{"compound": "AlB5N6", "space_group": "Cm", "system": "+2.4% biaxial strain in the (001) plane", "method": "DFT-LDA", "average volume per atom [A^3/atom]": 6.7}
{"compound": "VHfC", "space_group": "Pnma", "method": "DFT (PBE)", "average volume per atom [A^3/atom]": 14.1}
{"compound": "ordered Si2.5Ge0.5C2", "space_group": "I-4m2", "system": "+1% uniaxial strain along [001]", "method": "MACE-MPA-0 (machine-learned potential)", "average volume per atom [A^3/atom]": 12.2}
{"compound": "CuNaO", "space_group": "I4/mmm", "method": "SevenNet-l3i5 (machine-learned potential)", "average volume per atom [A^3/atom]": 15.5, "lab value": "volume = 15.27 Å³/atom (diffraction)"}
{"compound": "ordered Hf0.25Zr0.25Ti0.5O2", "space_group": "Pmm2", "method": "MACE-MPA-0 (machine-learned potential)", "average volume per atom [A^3/atom]": 13.2}
{"compound": "Hf4TiB5", "space_group": "Immm", "method": "PET-OMat-S (machine-learned potential)", "average volume per atom [A^3/atom]": 13.6}
{"compound": "Zr3S", "space_group": "P6322", "method": "DFT (PBE)", "average volume per atom [A^3/atom]": 21.8}
{"compound": "cubic Si3N4", "method": "SevenNet-0 (machine-learned potential)", "average volume per atom [A^3/atom]": 8.4, "lab value": "Si3N4 (P63/m): volume = 10.39 Å³/atom (200 K, diffraction)"}
{"compound": "YLaCo2Si2", "space_group": "P4mm", "method": "DFT (PBEsol)", "average volume per atom [A^3/atom]": 18.1}
{"compound": "SnSSe", "space_group": "C2/m", "method": "PBE+D3(BJ)", "average volume per atom [A^3/atom]": 24.1}
{"compound": "CrB", "space_group": "Cmcm", "system": "-2% uniaxial strain along [010]", "method": "DFT (PBEsol)", "average volume per atom [A^3/atom]": 8.0, "lab value": "unstrained CrB (Cmcm): volume = 8.55 Å³/atom (diffraction)"}
{"compound": "Ba2NI", "space_group": "R-3m", "method": "SevenNet-0 (machine-learned potential)", "average volume per atom [A^3/atom]": 32.4}
{"compound": "Hf7Fe3B2C6", "space_group": "P6/mmm", "method": "DFT (PBE)", "average volume per atom [A^3/atom]": 11.4}
{"compound": "Ca2PBr", "space_group": "P-6m2", "method": "DFT-LDA", "average volume per atom [A^3/atom]": 29.6}
{"compound": "Al3Rh", "space_group": "P4/mmm", "method": "PET-OMat-S (machine-learned potential)", "average volume per atom [A^3/atom]": 15.3}
{"compound": "Pd2Pt", "space_group": "I4/mmm", "method": "EAM (force field)", "average volume per atom [A^3/atom]": 14.7}
{"compound": "cubic ZrMgF6", "system": "at 20 GPa", "method": "SevenNet-0+D3(BJ) (machine-learned potential)", "average volume per atom [A^3/atom]": 13.9}
{"compound": "ordered In0.75Al0.25Sb", "space_group": "Pmm2", "method": "r2SCAN+D3(BJ)", "average volume per atom [A^3/atom]": 33.0}
{"compound": "Nb2CAs MAX phase", "space_group": "P63/mmc", "system": "+2.4% biaxial strain in the (0001) plane", "method": "DFT (r2SCAN)", "average volume per atom [A^3/atom]": 14.8}
{"compound": "Ba3ZrTi2O9", "space_group": "P4/mmm", "system": "-1.2% biaxial strain in the (001) plane", "method": "PET-OMAD-S (machine-learned potential)", "average volume per atom [A^3/atom]": 13.1}
{"compound": "AuPd6Fe", "space_group": "P4/mmm", "method": "MACE-MPA-0 (machine-learned potential)", "average volume per atom [A^3/atom]": 15.4}
{"compound": "Ge3Si3N8", "space_group": "Pm", "system": "+1.5% biaxial strain in the (001) plane", "method": "DFT (PBEsol)", "average volume per atom [A^3/atom]": 11.6}
{"compound": "ordered Ga0.25Al0.75P0.5As0.5", "space_group": "P3m1", "method": "optB88-vdW", "average volume per atom [A^3/atom]": 22.2}
{"compound": "ZrTaSi2", "space_group": "Pmmm", "method": "PET-OMAD-S (machine-learned potential)", "average volume per atom [A^3/atom]": 16.4}